Calculated properties

At the r²SCAN level, Co4In3Sn3 (P2/c) shows a density of 8.979 g/cm³, a mean distance to the nearest neighbour of 2.585 Å, a lattice constant a of 5.263 Å, a lattice constant b of 8.722 Å, a lattice constant c of 7.543 Å and a β of the conventional cell of 90.06 °.

According to GGA-PBEsol, AuCu2AsSe4 (P-42m) has a density of 7.519 g/cm³, a mean distance to the nearest neighbour of 2.501 Å, a lattice constant a of 5.371 Å, a lattice constant c of 5.474 Å and a mean distance from the Au site to its 6 nearest neighbours of 2.667 Å.

At the HSE06 level, MgZn2Te3 (Cm) shows a density of 4.876 g/cm³, a mean distance to the nearest neighbour of 2.680 Å, a lattice constant a of 7.648 Å, a lattice constant b of 13.26 Å, a lattice constant c of 7.663 Å and a β of the conventional cell of 109.4 °.

According to GGA-PBEsol, Pd5Cu (P4/mmm) has a density of 11.76 g/cm³, a mean distance to the nearest neighbour of 2.665 Å, a lattice constant a of 2.732 Å, a lattice constant c of 11.27 Å and a mean distance from the Pd site to its 12 nearest neighbours of 2.721 Å.

According to r2SCAN+rVV10, GeZnO2 (P4mm) has a density of 4.886 g/cm³, a mean distance to the nearest neighbour of 2.024 Å, a lattice constant a of 3.774 Å, a lattice constant c of 12.17 Å and a mean distance from the Ge site to its 4 nearest neighbours of 2.099 Å.

At the r²SCAN level, Y2O (I41/amd) shows a density of 5.317 g/cm³, a mean distance to the nearest neighbour of 2.385 Å, a lattice constant a of 4.753 Å, a lattice constant c of 10.72 Å and a mean distance from the Y site to its 3 nearest neighbours of 2.418 Å.

Experimentally, NaTaO3 (Pm-3m) has a = 3.931 Å (diffraction). Experimentally, NaTaO3 (perovskite type, Pnma) has a density of 7.119 g/cm³ (X-ray cell volume). At the GGA-PBEsol level, cubic perovskite sodium metatantalate shows a density of 6.812 g/cm³, a mean distance to the nearest neighbour of 2.136 Å, a lattice constant a of 3.945 Å and a mean distance from the Ta site to its 6 nearest neighbours of 1.973 Å.

At the r²SCAN level, Au3SbO6 (Cmmm) shows a density of 9.933 g/cm³, a mean distance to the nearest neighbour of 2.028 Å, a lattice constant a of 6.282 Å, a lattice constant b of 10.49 Å, a lattice constant c of 4.101 Å and a mean distance from the Sb site to its 8 nearest neighbours of 2.228 Å.

At the r²SCAN level, Ti3Ir2NiIn2Si (Amm2) (ordered, space group Pm, 55% unlike pairs) shows a density of 10.00 g/cm³, a mean distance to the nearest neighbour of 2.549 Å, a lattice constant a of 6.114 Å, a lattice constant b of 12.62 Å and a lattice constant c of 7.265 Å.

According to r²SCAN, pyrite-type GeN2 ((001)-plane biaxial strain: -1%) has a density of 6.609 g/cm³, a mean distance to the nearest neighbour of 1.632 Å, a shortest distance from N to its first shell of neighbours of 1.453 Å, a longest distance from N to its first shell of neighbours of 1.453 Å and a strain normal to the (001) plane of 0.489 %.

According to r²SCAN, NiGaSi2O6 (R3) (R3 order with 23% unlike pairs) has a density of 4.591 g/cm³, a mean distance to the nearest neighbour of 1.790 Å, a lattice constant a of 4.787 Å and a lattice constant c of 30.68 Å.

According to r²SCAN, Sc4AuAg2Cd (R-3m) has a density of 7.236 g/cm³, a mean distance to the nearest neighbour of 2.904 Å, a lattice constant a of 4.856 Å, a lattice constant c of 23.77 Å and a mean distance from the Cd site to its 14 nearest neighbours of 3.164 Å.

According to GGA-PBEsol, LuIrAl (P-62m) has a density of 12.13 g/cm³, a mean distance to the nearest neighbour of 2.691 Å, a lattice constant a of 6.911 Å, a lattice constant c of 3.915 Å and a mean distance from the Lu site to its 15 nearest neighbours of 3.168 Å.

According to r²SCAN, BaAg2Ga3 (P6/mmm) has a density of 7.254 g/cm³, a mean distance to the nearest neighbour of 2.876 Å, a lattice constant a of 5.768 Å, a lattice constant c of 4.467 Å and a mean distance from the Ga site to its 8 nearest neighbours of 2.835 Å.

At the r²SCAN level, Co2AgCuAl6 (P3m1) shows a density of 5.125 g/cm³, a mean distance to the nearest neighbour of 2.398 Å, a lattice constant a of 4.075 Å, a lattice constant c of 10.16 Å and a mean distance from the Co site to its 11 nearest neighbours of 2.546 Å.

According to r²SCAN, ordered Ba2Ir2GaSi0.5Ge0.5 (I4mm) has a density of 8.008 g/cm³, a mean distance to the nearest neighbour of 2.728 Å, a lattice constant a of 6.074 Å and a mean distance from the Ba site to its first shell of neighbours of 3.440 Å.

According to rVV10, Hf4NbWSe6Te6 (P1) has a density of 7.486 g/cm³, a mean distance to the nearest neighbour of 2.682 Å, a lattice constant a of 7.561 Å, a lattice constant b of 7.573 Å, a lattice constant c of 10.02 Å and a mean distance from the W site to its 6 nearest neighbours of 2.749 Å.

At the r²SCAN level, Cr6NiPt (Pm-3) shows a density of 9.893 g/cm³, a mean distance to the nearest neighbour of 2.194 Å, a lattice constant a of 4.562 Å and a mean distance from the Cr site to its 14 nearest neighbours of 2.654 Å.

According to r²SCAN, Ag3VO4 (I-42m) has a density of 6.002 g/cm³, a mean distance to the nearest neighbour of 1.946 Å, a lattice constant a of 4.973 Å, a lattice constant c of 9.813 Å and a mean distance from the V site to its 4 nearest neighbours of 1.723 Å.

According to rVV10, C56H62Ge2 (P-1) has a density of 1.343 g/cm³, a mean distance to the nearest neighbour of 1.151 Å, a lattice constant a of 8.175 Å, a lattice constant b of 11.35 Å, a lattice constant c of 12.06 Å and a mean distance from the Ge site to its 4 nearest neighbours of 1.985 Å.

According to r²SCAN, Ba3As2N (P-62m) has a density of 5.184 g/cm³, a mean distance to the nearest neighbour of 2.576 Å, a lattice constant a of 8.189 Å, a lattice constant c of 6.353 Å and a mean distance from the N site to its first shell of neighbours of 1.563 Å.

At the HSE06 level, caesium orthovanadate (Cs3VO4) (Imm2) shows a density of 4.354 g/cm³, a mean distance to the nearest neighbour of 2.139 Å, a lattice constant a of 6.407 Å, a lattice constant b of 8.929 Å, a lattice constant c of 6.848 Å and a mean distance from the V site to its 4 nearest neighbours of 1.710 Å.

At the r²SCAN level, Hf2BiAs (R-3m) shows a density of 11.73 g/cm³, a mean distance to the nearest neighbour of 2.748 Å, a lattice constant a of 3.963 Å, a lattice constant c of 20.02 Å and a mean distance from the Hf site to its 3 nearest neighbours of 2.651 Å.

According to GGA-PBEsol, CuPt2AgAl4 (Pmmm) has a density of 9.667 g/cm³, a mean distance to the nearest neighbour of 2.633 Å, a lattice constant a of 3.118 Å, a lattice constant b of 5.885 Å, a lattice constant c of 6.268 Å and a mean distance from the Cu site to its 8 nearest neighbours of 2.632 Å.